crystal  space group  case  observed  functional  result
WOs3  P63/mmc  no spin  -  DFT (PBE)  density 21.30 g/cm³; cohesive energy 8.46 eV/atom; states at Fermi level 0.83 per eV per atom
KNiP  P63/mmc  -  -  r2SCAN+rVV10  volume 21 Å³/atom
TiVSn  P-3m1  no spin  -  DFT (r2SCAN)  density 7.11 g/cm³; cohesive energy 4.33 eV/atom; states at Fermi level 1.166 per eV per atom
MnPd2  Pnma  -  ordered moment 4 μB (orthorhombic, powder, for Mn, sample with 32 at% Mn, neutron diffraction)  DFT (r2SCAN)  largest atomic moment 4.15 μB; magnetisation 0.00 T; size of the spin polarisation at Fermi level 0.0 %; lead of parallel spins over the best other order -102 meV per magnetic atom
Zr2Sb  I4/mmm  -  -  DFT (PBE)  formation energy -0.7 eV/atom
ZnMnF5  C2/c  -  -  r2SCAN+U+rVV10  largest atomic moment 3.23 μB; magnetisation 0.00 T; lead of parallel spins over the best other order -4 meV per magnetic atom
RbBeP  P6_3/mmc  -  -  hybrid DFT (HSE06)  volume 22 Å³/atom
KNi2S3  R-3m  -  -  DFT (r2SCAN)  magnetic moment 0.0 μB/atom
Ca3NF3  Pm-3m  -  -  DFT (r2SCAN)  calculated band gap 2.6 eV
CaMnFeGe2  I-4m2  -  -  DFT (r2SCAN)  volume 18 Å³/atom
AgAs2O6  C2/m  -  -  hybrid DFT (HSE06)  volume 11 Å³/atom
Cs3Sn2I9  P3m1  -  -  r2SCAN+rVV10  density 4.79 g/cm³; energy above competing phases 4 meV/atom; cohesive energy 2.67 eV/atom
RbCuPdSe5  P2_1/m  -  -  hybrid DFT (HSE06)  calculated band gap 1.8 eV
Be3P2  I4_1/acd  -  -  HSEsol  magnetic moment 0.0 μB/atom
Ta12Re4PdSe2  I4/mmm  no spin  -  r2SCAN+rVV10  formation energy -0.4 eV/atom
CoFe3Al2O8  C2221  -  -  r2SCAN+U  formation energy -2.2 eV/atom
Ta2Fe3Si  P6_3/mmc  -  -  DFT (r2SCAN)  density 11.71 g/cm³; energy above competing phases -62 meV/atom; cohesive energy 6.14 eV/atom; states at Fermi level 0.98 per eV per atom
RbAu3Se2  P-3m1  -  volume 28.17 Å³/atom (diffraction)  DFT (PBE)  volume 32 Å³/atom
TiTa2NbS2  P4mm  -  -  r2SCAN+rVV10  magnetic moment 0.0 μB/atom
LiOH·3H2O  P6_3  -  -  r2SCAN+D4  magnetic moment 0.0 μB/atom
TaCCl4F4  P1  -  -  r2SCAN+rVV10  calculated least direct gap 2.92 eV
BaSrFe2O5  C2  -  -  r2SCAN+rVV10  volume 15 Å³/atom
Sc2Sb  I4/mmm  -  -  r2SCAN+rVV10  magnetic moment 0.4 μB/atom
CsLi3Hg2S4  Cmme  -  -  r2SCAN+rVV10  density 4.66 g/cm³; energy above competing phases 42 meV/atom; cohesive energy 2.94 eV/atom